First-principles data

ordered Mg0.5Zn0.5O (R3m), (0001) in-plane biaxial strain of +1.6%, no out-of-plane cell relaxation
functional: HSE06@PBE
calculated smallest direct gap: 3.360 eV
measured: Mg0.5Zn0.5O (alloy, P63mc): band gap = 4.5 eV (film)

Cd1 Cu2 Mg1 O4 (Pm), Pm ordering, 46% unlike pairs
functional: GGA-PBEsol
net magnetic moment: 0.16 μB per atom

TaW2MoSe8 (Pmm2)
functional: optB88-vdW
density of states within about 0.4 eV of the Fermi level: 0.347 states/eV per atom

LiCuTa2O6 (R3)
functional: SevenNet-l3i5 (machine-learned potential)
volume: 11.1 Å³ per atom

As2 Mo1 P2 W1 (Cm)
functional: r²SCAN
density of states within about 0.2 eV of the Fermi level: 0.168 states/eV per atom

rutile GeO2, external pressure of 6 GPa
functional: GW (G₀W₀@PBE)
calculated band gap: 4.04 eV
measured: GeO2 (rutile, P42/mnm) at ambient pressure: band gap = 4.68 eV (10 K, optical absorption)

In5 Sn1 (R32), biaxial ε_∥ = +1%, (0001) plane
functional: PBE+SOC
mean in-plane stress, positive in tension: 0.368 GPa

Br1 P1 Pb1 Sr1 (Pmm2), using the BaPbPBr cell parameters
functional: GGA-PBEsol
remark: doubtful: the gap is so narrow that the bands may be crossed or inverted
calculated band gap: 0.12 eV

C8 Mo3 Si5 (P3m1)
functional: r²SCAN
formation energy: 0.10 eV per atom

Ge1 Mg1 N2 (P3m1), external pressure of 4 GPa
functional: HSE06@PBE
calculated band gap: 1.63 eV
measured: Ge1 Mg1 N2 (Pna21): band gap = 4.28 eV (film, optical transmittance)

Au1 Bi1 O2 (P4mm)
functional: WC
mean Fermi velocity: 2.345 10⁵ m/s

ordered PbS0.5Se0.5 (P4/mmm), biaxial ε_∥ = +1.2%, (110) plane
functional: PBEsol+SOC
energy relative to the unstrained cell: 3.518 meV/atom
mean in-plane stress, positive in tension: 1.725 GPa

Hf2 O9 Pb3 Zr1 (Amm2)
functional: GGA-PBE
mean electron effective mass: 0.32 electron masses

Al4 As7 Ga4 Sb1 (Pm), uniaxial strain ∥ [001]: -3%
functional: PET-OMAD-S (machine-learned potential)
volume: 23.1 Å³ per atom

Ge2 Ru2 Th1 (I4/mmm), uniaxial strain ∥ [110]: -0.8%
functional: GGA-PBEsol
remark: without LO-TO splitting
highest zone-center phonon frequency: 294 cm⁻¹

O4 Sn3 Zn1 (P4mm)
functional: rev-vdW-DF2
volume: 17.7 Å³ per atom

A15 V3Si (Pm-3n), biaxial ε_∥ = +0.5%, (001) plane
functional: SevenNet-0 (machine-learned potential)
volume: 13.1 Å³ per atom
measured: unstrained V3Si (Pm-3n): volume = 13.03 Å³/atom (diffraction)

Ge2 Hf1 O6 Ti1 (P4/mmm), using the Sn2HfTiO6 cell parameters
functional: HSE
calculated band gap: 2.19 eV

Mo1 Si8 Ti3 (C222)
functional: CHGNet 0.3.0 (machine-learned potential)
volume: 14.0 Å³ per atom

I1 Mg1 Sc1 Se2 (I-4m2)
functional: GGA-PBEsol
bulk modulus: 44 GPa

Cd1 Nb2 O9 Sr3 (P-3m1)
functional: r2SCAN+rVV10
volume: 13.8 Å³ per atom

Mo2 W1 (C2/m)
functional: PET-MAD-S 1.6 (machine-learned potential)
volume: 15.9 Å³ per atom

Mn3 Ni3 O8 (R-3m)
functional: PBE+U
formation energy: -1.58 eV per atom

Bi1 Mn1 Sb1 Te4, freestanding sheet, in-plane strain: +2.4%, biaxial
functional: GGA-PBE
net magnetic moment: 0.71 μB per atom